First-principles data

Y2Be2GeO7 (space group P-421m), (201) surface, ending in half a plane of O over half a plane of O and O, from the bulk band edges / HSE06 hybrid DFT / electron affinity: 1.24 eV
CaTi2O4-type MgCr₂O₄, (130)-oriented surface, O termination above Mg, from the bulk band edges / HSE06 hybrid DFT / electron affinity: 1.13 eV
Ba3 O7 V2 (space group I4/mmm), (112)-oriented surface, BaO termination above 2 O, from the bulk band edges / r2SCAN+U / electron affinity: 2.95 eV
Mn1 Sb2 Te4 (space group C2/m), (010)-oriented surface, Mn1 Sb2 Te4 termination above Mn1 Sb2 Te4, from the bulk band edges / r2SCAN+rVV10 / electron affinity: 4.20 eV
Ge2 O6 Ti1 (space group C2/c), (110)-oriented surface, O termination above O and Ti, from the bulk band edges / HSE06 hybrid DFT / electron affinity: 3.67 eV
NaTb(SO₄)₂·H₂O (space group P3₁21), (101̄0)-oriented surface, O termination above O and O, from the bulk band edges / r2SCAN meta-GGA (remark: 4f levels left out) / electron affinity: 1.48 eV
orthorhombic BaSi₂, (001)-oriented surface, Ba termination above 2 Si, from the bulk band edges / r2SCAN meta-GGA / electron affinity: 2.03 eV [experimental value: BaSi2 (Pnma): electron affinity = 3.2 eV (film)]
BiTeSe (space group C2/m), (20-1) surface, ending in Se over Te, from the bulk band edges / HSE06 hybrid DFT / electron affinity: 4.53 eV
Cr1 Li1 O7 P2 (space group P2₁), (100)-oriented surface, O termination above O, from the bulk band edges / HSE06 hybrid DFT / electron affinity: 4.41 eV
Ba6 Nb4 O18 Sn1 (space group R3̄m), (101̄7)-oriented surface, half a layer of O termination above Sn, from the bulk band edges / r2SCAN meta-GGA / electron affinity: 2.27 eV
Cl9 Cs3 W2 (space group P6₃/mmc), (0001)-oriented surface, Cs termination above 3 Cl, from the bulk band edges / HSE06 hybrid DFT / electron affinity: 2.08 eV
sodalite-type Li₄Al₃Ge₃O₁₂Br, (110)-oriented surface, half a layer of AlGe termination above 2 O, from the bulk band edges / HSE06 hybrid DFT / electron affinity: 2.49 eV
half-Heusler ScPtSb (space group F4̄3m), (311)-oriented surface, half a layer of Sc termination above Pt, from the bulk band edges / HSE06 hybrid DFT / electron affinity: 2.74 eV
Cs2 Cu3 F12 Sn1 (space group R3̄m), (0001)-oriented surface, Cs termination above 3 F, from the bulk band edges / HSE06 hybrid DFT / electron affinity: 3.35 eV
baddeleyite-type NbON (space group P21/c), (11-1) surface, ending in O over N, from the bulk band edges / HSE06 hybrid DFT / electron affinity: 4.49 eV
BaZr4(PO4)6 (space group R-3), (01-12) surface, ending in P over O, from the bulk band edges / r2SCAN meta-GGA / electron affinity: 2.10 eV
As4 Mg1 Sn2 Zn1 (space group I4̄), (101)-oriented surface, half a layer of As termination above Mg, from the bulk band edges / r2SCAN+rVV10 / electron affinity: 3.90 eV
Mn1 O4 Ta1 (space group P2/c), (111̄)-oriented surface, O termination above O, O and MnTa, from the bulk band edges / r2SCAN+U / electron affinity: 5.32 eV
As4 Be1 Si2 Zn1 (space group I4̄), (001)-oriented surface, half a layer of ZnSi termination above 2 As, from the bulk band edges / r2SCAN meta-GGA / electron affinity: 3.29 eV
Cd3Se2S (space group Cc), (010) surface, ending in Cd2Se2 over Cd2SeS, from the bulk band edges / HSE06 hybrid DFT / electron affinity: 4.70 eV
C7H6AgF3N4O3S (space group P21), (100) surface, ending in CO over F, from the bulk band edges / r2SCAN+rVV10 / electron affinity: 1.59 eV
Au1 Cu2 P1 S4 (space group I4̄2m), (001)-oriented surface, half a layer of Cu termination above 2 S, from the bulk band edges / HSE06 hybrid DFT / electron affinity: 3.35 eV
K₂Be(SeO₄)₂·2H₂O (space group P2₁/c), (011)-oriented surface, OH termination above O, from the bulk band edges / HSE06 hybrid DFT / electron affinity: 2.21 eV
alpha-MnMoO4 (space group C2/m), (010) surface, ending in 2 O (out of 6 O) over Mn, half a plane of Mo, 4 O (out of 6 O) and Mn2Mo2O4, from the bulk band edges / HSE06 hybrid DFT / electron affinity: 2.98 eV
beta-Sr₂CrO₄, (100)-oriented surface, O (out of SrO) termination above Sr, SrO₂, Cr, O, O, Cr, SrO₂, O, Sr, SrO, SrO, O, Cr, O, O and CrO, from the bulk band edges / HSE06 hybrid DFT / electron affinity: 0.49 eV
Ba2 O3 Zn1 (space group C2/c), (010)-oriented surface, 2 Ba termination above 2 O, from the bulk band edges / r2SCAN meta-GGA / electron affinity: -0.65 eV
F4 Fe1 Sn1 (space group P1̄), (101)-oriented surface, SnF termination above F, from the bulk band edges / r2SCAN+U / electron affinity: 2.35 eV
Cr2 Se4 Zn1 (space group Fd3̄m), (100)-oriented surface, half a layer of Zn termination above 2 Se, from the bulk band edges / r2SCAN meta-GGA / electron affinity: 5.25 eV
B1 Ba1 F2 Ga1 O3 (space group P6₃/m), (0001)-oriented surface, GaBO₃ termination above F, from the bulk band edges / HSE06 hybrid DFT / electron affinity: 1.37 eV
Cs3 F7 Ni1 (space group P4/mbm), (110)-oriented surface, half a layer of Cs₂F₂ termination above Cs, from the bulk band edges / HSE06 hybrid DFT / electron affinity: 4.21 eV
Y4C3 (space group I-43d), (110) surface, ending in half a plane of C over C and Y, from the bulk band edges / r2SCAN meta-GGA / electron affinity: 2.64 eV
cubic CsGeBr₃ (space group Pm3̄m), (111)-oriented surface, half a layer of Ge termination above CsBr₃, from the bulk band edges / HSE06 hybrid DFT / electron affinity: 3.30 eV